Computed values

With PET-MAD-S 1.6 (machine-learned potential), we obtain for H₂KNaTe₂ (#6) (+2.4% [010] uniaxial strain) a volume of 27.6 Å³ per atom.
Calculations on ferruccite (NaBF4) (Cmcm) (+0.5% biaxial strain in the (100) plane) with SevenNet-0+D3(BJ) (machine-learned potential) yield a volume of 12.1 Å³ per atom. Experimentally, unstrained NaBF4 (Cmcm) has a volume of 12.11 Å³/atom (diffraction).
With DFT (PBEsol), we obtain for PdSe (P42/m) a volume of 19.5 Å³ per atom. As measured, PdSe (P42/mbc) has a volume of 19.50 Å³/atom (153 K, diffraction).
Calculations on GeSi7C8 (P3m1) (-2.25% uniaxial strain along [0001]) with DFT (PBE) yield a volume of 10.5 Å³ per atom.
With MACE-MPA-0 (machine-learned potential), we obtain for Pb2HfTiO6 (Fm-3m) (+1% biaxial strain in the (001) plane) a volume of 13.6 Å³ per atom.
With DFT (PBE), we obtain for zircon-type BiO₄V (-1.2% isotropic strain within the (001) plane) a volume of 14.5 Å³ per atom. As measured, unstrained BiO4V (I41/amd) has a volume of 14.63 Å³/atom (diffraction).
Calculations on AlB2-type B₂Ho (-2% isotropic strain within the (0001) plane) with PBE+U yield a volume of 11.6 Å³ per atom. In experiments on unstrained B2Ho (P6/mmm), the volume is 11.85 Å³/atom (diffraction).
With DFT (PBEsol), we obtain for Al₃GaO₆ (#155) a volume of 8.9 Å³ per atom.
Calculations on Hf₃N₈Si₃ (#174) with DFT (PBE) yield a volume of 13.7 Å³ per atom.
Calculations on As₄CLa₄Ti (#187) (at 2 GPa) with DFT (PBEsol) yield a volume of 30.1 Å³ per atom.
Calculations on Fe₃Mn₄Pt (#139) with DFT-LDA yield a volume of 10.5 Å³ per atom.
With AM05, we obtain for rock salt NZr (#225) (at 7.5 GPa) a volume of 11.5 Å³ per atom. When NZr (Fm-3m) at ambient pressure is measured, the volume is 11.99 Å³/atom (diffraction).
With MACE-MPA-0 (machine-learned potential), we obtain for MgSe₃Zn₂ (#156) (at 2 GPa) a volume of 24.0 Å³ per atom.
With DFT (PBE), we obtain for BMgNaO₃ (#15) (+1% [100] uniaxial strain) a volume of 10.4 Å³ per atom. Experiment gives unstrained BMgNaO3 (C2/c) a volume of 10.02 Å³/atom (295 K, diffraction).
With DFT-LDA, we obtain for GeS (#225) a volume of 18.5 Å³ per atom. When GeS (Pnma) is measured, the volume is 20.48 Å³/atom (diffraction).
Calculations on Hf₂NbO₆ (#164) with DFT (PBE) yield a volume of 10.7 Å³ per atom.